| Crystal | Symmetry | Case | experiment | Theory | Remark | Mean atomic volume [Å³/atom] |
|---|---|---|---|---|---|---|
| oxide argyrodite Li6PO5Br | - | +1.5% biaxial strain in the (001) plane | - | DFT-r2SCAN | - | 11.0 |
| SrMg3PbN4 | Cm | - | - | DFT-PBEsol | - | 14.6 |
| Cu3 Fe1 Zr4 | Pmmm, No. 47 | - | - | MACE-MPA-0 (machine-learned potential) | - | 17.1 |
| YAB (YAl3B4O12) | - | at 8 GPa | YAl3B4O12 (R32) at ambient pressure: volume = 9.02 Å³/atom (diffraction) | DFT-r2SCAN | - | 8.7 |
| Au1 Ru1 Sc2 | Fm-3m, No. 225 | - | - | OFR2 | - | 17.4 |
| Rb2CuBrCl2I | Amm2 | - | - | PET-OMat-S (machine-learned potential) | not the ground state | 37.5 |
| Ag5 Ge1 | Amm2, No. 38 | - | - | PET-MAD-S 1.6 (machine-learned potential) | - | 17.4 |
| Hg1 K1 Se1 | C2/m, No. 12 | - | - | MACE-MPA-0 (machine-learned potential) | - | 32.0 |